FeCsS2O8 (No. 147), neutral S vacancy, 36-atom supercell, referenced to the pure elements; DFT-LDA (remark: not the ground state; doubtful: it includes the strain energy of another functional's geometry); defect formation energy 8.7 eV
Mo5Ta3 (100) (No. 107), t_film = 4.5 Å; EAM (force field); E_surf 2.1 J m-2
LuCuAl (P-62m), (10-10) surface, 12.1 Å film; r²SCAN; workfunction 3.4 eV
Föppl-structure LiO, Pb dopant on a Li site (site 1 of 2), 1/36 substitution; r²SCAN; theoretical largest gap near E_F 1.720 eV; theoretical HOMO-LUMO energy gap ΔE_HL 0.000 eV [experiment: undoped LiO (P63/mmc): optical gap = 3.0 eV (powder, 295 K, UV/Vis diffuse reflectance)]
GaCr4 (No. 87); DFT-LDA (remark: doubtful: it includes the strain energy of another functional's geometry); formation enthalpy 0.0 eV per atom
CuAg6Au5 (001) (No. 71), t_film = 12.0 Å; rev-vdW-DF2; mean density of states in a window of roughly ±0.2 eV centred on E_F 0.289 states/eV per atom
SnCuZr (No. 157), neutral Cu-on-Sn antisite (3-fold site), supercell of 27 atoms; GGA-PBEsol; mean density of states in a window of roughly ±0.4 eV centred on E_F 0.507 states/eV per atom
KB3H8 (No. 63), neutral K vacancy, 72-atom supercell, referenced to the pure elements; PBEsol+D3(BJ) (remark: doubtful: it includes the strain energy of another functional's geometry); defect formation energy 5.3 eV
NiPt3Zr2Si4 (No. 115), Pd dopant on a Ni site, 1/4 substitution; HSE; ΔE_sub 0.0 eV
Cu4Ag3 (No. 146); LDA+SOC; mean density of states in a window of roughly ±0.4 eV centred on E_F 0.288 states/eV per atom
Ca2LaAlN (P4/mmm), neutral Al vacancy, 30-atom cell; GGA-PBEsol; mean density of states in a window of roughly ±0.4 eV centred on E_F 0.636 states/eV per atom
SnCa3Se4 (110) (No. 123), t_film = 14.7 Å; SCAN+rVV10; EA 3.1 eV
Au3Ag3Al2 (P-62m); EAM (force field); compression modulus 98 GPa
RuPt4Pd (P4/mmm), (110) surface, 5.8 Å film; r2SCAN+D3(BJ); mean density of states in a window of roughly ±0.2 eV centred on E_F 1.286 states/eV per atom
Hf3GeO8 (No. 10); HLE16; theoretical largest gap near E_F 2.878 eV; theoretical HOMO-LUMO energy gap ΔE_HL 2.878 eV
PtSn2ZrSe8 (No. 5), 2D slab, 1-layer slab; rVV10; m_h* (harmonic average over directions) 0.338 mₑ